Computed values

When BaScMg2In2 (space group P-3m1) is calculated with r2SCAN meta-GGA, the volume is 29.0 A^3/atom. When c-boron nitride ([111] axis strained uniaxially by +2.4%) is calculated with GGA-PBEsol, the volume is 6.0 A^3/atom. Experiment gives unstrained BN (F-43m) a volume of 5.91 Å³/atom (diffraction). We ran HISS on orthorhombic HfMoGe (space group Pnma) ([010] axis strained uniaxially by +1.5%) and found that its volume is 16.9 A^3/atom. We ran GGA-PBEsol on cubic antiperovskite Sr3SiO and found that its volume is 24.8 A^3/atom. In experiments on Sr3SiO (Pnma), the volume is 25.54 Å³/atom (diffraction). When monoclinic AuAg (space group C2/m) is calculated with EAM (force field), the volume is 16.8 A^3/atom. We ran MEAM (force field) on tetragonal CoNi5 (space group P4/mmm) ([110] axis strained uniaxially by -1.6%) and found that its volume is 10.9 A^3/atom. We ran GGA-PBEsol on orthorhombic Sr2Au2ZnSi5 (space group Amm2) and found that its volume is 19.2 A^3/atom. We ran MS-B86bl on rhombohedral K2PbGeBr6 (space group R3) (at 6 gigapascals) and found that its volume is 29.7 A^3/atom. We ran r2SCAN+D3(BJ)-ATM on Na2CdI4 (space group Cmmm) and found that its volume is 35.7 A^3/atom. When rhombohedral RbBaSrTlI6 (space group R3) is calculated with HSE06 hybrid DFT, the volume is 52.3 A^3/atom. When monoclinic CuAg2Sn (space group C2/m) is calculated with GGA-PBEsol, the volume is 16.8 A^3/atom. When hexagonal RbAgTe (space group P-6m2) is calculated with PET-OMAD-S (machine-learned potential), the volume is 33.7 A^3/atom. We ran r2SCAN meta-GGA on monoclinic CsLiHfBr4Cl2 (space group C2) and found that its volume is 35.8 A^3/atom. We ran LAK on Sc2As (space group P-62m) and found that its volume is 20.5 A^3/atom. When Li2Ba2BiAs (space group P-6m2) is calculated with SCAN+rVV10, the volume is 29.8 A^3/atom. We ran DFT-LDA on hexagonal Sr2PtAl2Ga (space group P-6m2) and found that its volume is 24.1 A^3/atom. When monoclinic Ba6S5Te (space group C2/m) is calculated with AM05, the volume is 33.9 A^3/atom. When tetragonal BaSrW2O8 (space group I-4m2) is calculated with GGA-PBEsol, the volume is 17.8 A^3/atom. When monoclinic Ag3ScIn2Te6 (space group C2) is calculated with r2SCAN+D3(BJ), the volume is 33.4 A^3/atom. We ran r2SCAN meta-GGA on NiSi2 (space group Fm-3m) (+2% biaxial strain in the (001) plane) and found that its volume is 13.2 A^3/atom. When unstrained NiSi2 (Fm-3m) is measured, the volume is 13.17 Å³/atom (diffraction). When KAs (space group Cmcm) is calculated with DFT-LDA, the volume is 29.3 A^3/atom. As measured, KAs (P212121) has a volume of 31.13 Å³/atom (293 K, diffraction). We ran GGA-PBEsol on cubic dicobalt silicide (space group Fm-3m) and found that its volume is 11.8 A^3/atom. As measured, Co2Si (Pnma) has a volume of 10.89 Å³/atom (diffraction). When monoclinic BaHfAs2O8 (space group C2/m) is calculated with vdW-DF2, the volume is 16.9 A^3/atom. We ran SCAN+rVV10 on orthorhombic RbKAu2SeS (space group Amm2) (-0.5% biaxial strain parallel to (001)) and found that its volume is 29.1 A^3/atom.